Simulation summary

MoSSe in Pnnm, #58, 2D sheet, 1 layer; rVV10; ionization potential: 5.71 eV
CaFeC in P4/nmm, #129; r²SCAN; energy of formation: -0.02 eV per atom
SnGeIn4Se8 in R3m, #160, neutral In vacancy defect (6-fold site), 28-atom cell; mBEEF; density of states within about 0.4 eV of the Fermi level: 0.207 states/eV per atom
CaCo2Sn2 in I4/mmm, #139, (101) facet, 3.9 Å film; BEEF-vdW (remark: doubtful: it includes the strain energy of another functional's geometry); surface energy: 0.91 J/m²
Bi2MnNiO6 in P21/c, #14; HSE06; lattice constant a: 5.324 Å; lattice constant b: 5.643 Å; lattice constant c: 9.327 Å
La2BiTe in I41/amd, #141, (001) facet, 9.7 Å film; HISS; theoretical band gap: 0.00 eV
Fe7Ga3 in C2/m, (100) surface, 12.7 Å film; r²SCAN; surface energy: 1.88 J/m²
Ag4In in I4/m, #87, substitutional Li impurity at the Ag site, 3.12% Li; optB88-vdW (remark: doubtful); density of states within about 0.4 eV of the Fermi level: 0.261 states/eV per atom
MgZn2O3 in C2221, #20; GW (G0W0 from HSE06); theoretical widest gap near the Fermi level: 3.956 eV; theoretical gap between filled and empty levels: 3.956 eV [expt.: MgZn2O3 (alloy, P63mc): band gap = 3.99 eV (film, optical transmission)]
ZrTiN2 in P4mm, S substituting for N (site 3 of 6), 1 in 24; PBEsol; substitution energy: 3.32 eV
CaPtSiGe2 in I4mm; PBEsol; bulk modulus: 99 GPa
Ir5Co4 in I4/mmm, (110) surface, 11.0 Å film; PBEsol (remark: not the ground state); net moment: 0.49 μB per atom
BaSrZnAl in R3m, #160, (11-20) facet, 6.7 Å film; PBEsol; density of states within about 0.2 eV of the Fermi level: 1.184 states/eV per atom
Ag2HgGeS2Te2 in C2, #5; HSE06; theoretical band gap: 0.76 eV
TaMoN in Cm, #8; MVS; density of states within about 0.2 eV of the Fermi level: 0.576 states/eV per atom; mean Fermi velocity: 3.551 10⁵ m/s
V4N3, (100) film, about 8 Å thick, with Fe for the outermost V; PBEsol; net moment: 0.65 μB per atom
CuSiAsS in R3m, (11-20) surface, 7.5 Å film; HSE06 (remark: doubtful: it includes the strain energy of another functional's geometry); surface energy: 0.59 J/m²
WPt2Ni2 in C2/m, #12; PBEsol; density of states within about 0.4 eV of the Fermi level: 0.886 states/eV per atom
Ca4PdN2 in Cmcm, Ba substituting for Ca (4-fold site), 1 in 16; r²SCAN; substitution energy: 0.70 eV
Sr3Rh8B6 in Fmmm, #69, neutral Rh vacancy defect (site 3 of 3), 34-atom cell; r²SCAN+SOC; density of states within about 0.4 eV of the Fermi level: 0.259 states/eV per atom
Y4Cu3Zn in P4/mmm, #123; PBEsol; volume: 20.5 Å³ per atom
MgHf4Zr5 in P4/mmm, #123, (110) facet, 8.9 Å film; r²SCAN; density of states within about 0.2 eV of the Fermi level: 1.160 states/eV per atom
Zr4Mn in I4/m, #87; PBEsol; lowest optical phonon at the zone centre (negative if imaginary): 61.53 cm⁻¹
YScSe2 in R-3m, #166, substitutional Cl impurity at the Se site, 1 in 14; PET-OMat-S (machine-learned potential); substitution energy: 0.66 eV